In2GaN3 in P3m1
functional: PET-OMAD-S+D3(BJ) (machine-learned potential)
average volume per atom: 14 Å^3/atom

CdSeTeZn in P3m1
functional: GGA-PBEsol
average volume per atom: 28 Å^3/atom

Co2GeNi2Si3 in P1, 2 + 2 superlattice
functional: SevenNet-l3i5 (machine-learned potential)
remark: doubtful: it relaxed to a cell whose proportions differ from the given one's by over 8%
average volume per atom: 12 Å^3/atom

Fe2NiPt in P4/mmm
functional: GGA-PBEsol
average volume per atom: 12 Å^3/atom

AgPt in Pmmn, 4 + 4 superlattice
functional: PET-OMAD-S (machine-learned potential)
average volume per atom: 16 Å^3/atom

CN2NbTaTi in Pm, 1 + 1 superlattice
functional: PET-OMAD-S (machine-learned potential)
average volume per atom: 11 Å^3/atom

CCr4N3 in Cmmm
functional: GGA-PBEsol
remark: not the ground state
average volume per atom: 8 Å^3/atom

BInN2 in P3m1
functional: PET-OMAD-S (machine-learned potential)
average volume per atom: 10 Å^3/atom

CdMgPbTe4Zn in Cm, 2 + 2 superlattice
functional: GGA-PBEsol
average volume per atom: 33 Å^3/atom

GeSi7Ta4 in Imm2
functional: r²SCAN
average volume per atom: 15 Å^3/atom

β-SrSi2 in I41/amd
functional: GGA-PBE
average volume per atom: 23 Å^3/atom
experimental value: volume = 22.63 Å³/atom (diffraction)

O4SnTi in I-4m2, 1 + 1 superlattice
functional: RPBE
average volume per atom: 13 Å^3/atom

AlC2InTi6 in P4/mmm, 1 + 1 superlattice
functional: GGA-PBEsol
average volume per atom: 15 Å^3/atom

NbS4W in P-6m2
functional: GFN1-xTB (tight binding)
average volume per atom: 17 Å^3/atom

PdRu in P-3m1, 3 + 3 superlattice
functional: PET-OMAD-S (machine-learned potential)
average volume per atom: 14 Å^3/atom

AlGaN2 in P-3m1, 2 + 2 superlattice
functional: GGA-PBE
average volume per atom: 11 Å^3/atom

Ba2BrF2I in P4mm, 1 + 1 superlattice
functional: MACE-MPA-0 (machine-learned potential)
average volume per atom: 29 Å^3/atom

FeB-type TiSi in Pnma
functional: PET-OMat-S (machine-learned potential)
average volume per atom: 15 Å^3/atom

1T-Se2Ti
functional: PBE+D3(BJ)
average volume per atom: 20 Å^3/atom
experimental value: volume = 21.60 Å³/atom (diffraction)

GaInN2 in Cm
functional: PET-OMat-S (machine-learned potential)
average volume per atom: 14 Å^3/atom

GePbSi2Ti4 in Pmmm, 2 + 2 superlattice
functional: PET-MAD-S 1.6 (machine-learned potential)
remark: doubtful: the cells may differ in a second way, such as a distortion that only some of them made, so their differences needn't come from the stated change
average volume per atom: 17 Å^3/atom

Cl2Pd in R-3m
functional: vdW-DF-cx
average volume per atom: 20 Å^3/atom
experimental value: Cl2Pd (Pnnm): volume = 23.33 Å³/atom (diffraction)

CuIr in P4/nmm, 2 + 2 superlattice
functional: PET-OMAD-S (machine-learned potential)
average volume per atom: 13 Å^3/atom

B3Fe2Pt in Cmcm
functional: GGA-PBE
remark: not the ground state
average volume per atom: 9 Å^3/atom